Calculated properties

We ran r2SCAN meta-GGA on Cu3Au-type MnPt3 and found that its elastic constant C12 is 183.2 GPa, its elastic constant C44 is 120.4 GPa, its largest spin moment on one atom is 4.043 μB, its Poisson's ratio (Hill average) is 0.316, its longitudinal speed of sound in a polycrystal is 4.480 km/s and its transverse speed of sound in a polycrystal is 2.323 km/s. As measured, it has an ordered moment of 3.72 μB (for Mn, Mn site, incompletely ordered alloy, polarized neutron diffraction).
We ran Stillinger-Weber (force field) on zinc-blende mercury telluride and found that its volume is 33.7 Å³ per atom. Experiment gives it a volume of 34.01 Å³/atom (diffraction).